First-principles data

With DFT-r2SCAN, we obtain for ZnCu5Se4 (P-4) a ρ of 6.56 g/cc, a signed distance to the hull of all other phases (positive above) of 61 meV/atom, a cohesive energy of 3.36 eV atom⁻¹ and a density of states at the Fermi energy of 0.62 per eV per atom.
With DFT-r2SCAN, we obtain for a (310)-oriented surface of TlPd4Sb12 (Im-3) (remark: perhaps lowered by a distortion) a surface energy γ of 0.47 J/m^2.
With DFT-r2SCAN, we obtain for Sc6WN8 (Fm-3m) a formation energy per atom of -1.80 eV atom⁻¹.
Calculations on Si24O50 (P4/mmm) with DFT-r2SCAN yield a cell volume per atom of 22.8 Å^3/atom.
Calculations on Zr32WAl15C16 (P63/mmc) with DFT-r2SCAN yield a cell volume per atom of 17.3 Å^3/atom.
Calculations on AlGaCs2Se4 (C2/c) with DFT-r2SCAN yield a formation energy per atom of -1.28 eV atom⁻¹.
With DFT-r2SCAN, we obtain for the (210) surface of Ru2FeSn (Fm-3m) a work function of 4.24 eV.
Calculations on PbC2O6 (R-3) with DFT-r2SCAN yield a formation energy per atom of -1.18 eV atom⁻¹.
With r2SCAN+rVV10, we obtain for Cs2RaO2 (R-3m) an elastic shear modulus of 9 GPa and a modulus of elasticity in tension of 23 GPa.
With r2SCAN+rVV10, we obtain for a (10-11)-oriented surface of SrLiAs (P63/mmc) (remark: may be polar) a surface energy γ of 1.05 J/m^2.
Calculations on W2TaTiC4 (P-3m1) with DFT-r2SCAN yield a ρ of 12.86 g/cc, a signed distance to the hull of all other phases (positive above) of 118 meV/atom, a cohesive energy of 7.80 eV atom⁻¹ and a density of states at the Fermi energy of 0.39 per eV per atom.
With DFT-r2SCAN, we obtain for Ruddlesden–Popper Sn2Sr3O7 (Cmc21) a cell volume per atom of 14.2 Å^3/atom. In experiments on Sn2Sr3O7 (Cmcm), the volume is 14.12 Å³/atom (diffraction).
With DFT-r2SCAN, we obtain for BiAlB2O6 (P63/m) an elastic shear modulus of 58 GPa and a modulus of elasticity in tension of 156 GPa.
Calculations on Ir2Si (P-62m) (treated as non-magnetic) with DFT-r2SCAN yield a formation energy per atom of -0.34 eV atom⁻¹.
Calculations on CaGe2O5 (P-1) with DFT-r2SCAN yield a formation energy per atom of -2.22 eV atom⁻¹.
Calculations on a (11-1)-oriented surface of SnCs3Te3 (C2/c) with DFT-r2SCAN (remark: may be polar) yield a surface energy γ of 0.22 J/m^2.
With r2SCAN+U, we obtain for a (111)-oriented surface of AlFeK2O4 (C2221) (remark: may be polar) a surface energy γ of 1.00 J/m^2.
With DFT-r2SCAN, we obtain for La2Mg3Si3O12 (I41/acd) a cell volume per atom of 11.5 Å^3/atom.
With DFT-r2SCAN, we obtain for a (013)-oriented surface of Sc4EuO6 (Cmcm) a surface energy γ of 1.09 J/m^2.
With r2SCAN+D4, we obtain for Hf4Bi2P3 (P63/mmc) (remark: the magnetic order is undecided) a maximum local moment m_max of 0.26 Bohr magnetons, a magnetisation μ_0M of 0.11 T and a magnitude of the spin polarisation P at the Fermi energy of 20 %.
Calculations on substitutional phosphorus on the sulfur site (P_S) in CdMgS2 (Pna21) with the study of a defect (r2SCAN+rVV10, along one configuration coordinate) yield an acceptor-related photoluminescence bandwidth (room temperature) of 0.38 eV and a total Huang-Rhys (HR) factor of the defect centre of 14.8.
Calculations on pyrite-type ZnS2 with DD-r2SCANH with spin-orbit coupling yield a DD-r2SCANH minimum direct gap minus fundamental gap of 0.25 eV.
Calculations on PdCu8Ba7Si16O48 (P1) with DFT-HSE06 (remark: the magnetic order is undecided) yield a maximum local moment m_max of 0.74 Bohr magnetons, a magnetisation μ_0M of 0.00 T and an energy change from FM to the most stable non-FM ordering of -3 meV per magnetic atom.
Calculations on the (001) surface of GaTi4Ge2SbO16 (Pmma) with band alignment in G0W0 (on r2SCAN's bands) yield an ionization energy (G0W0) of 8.81 eV and a G0W0 electron affinity of 6.96 eV.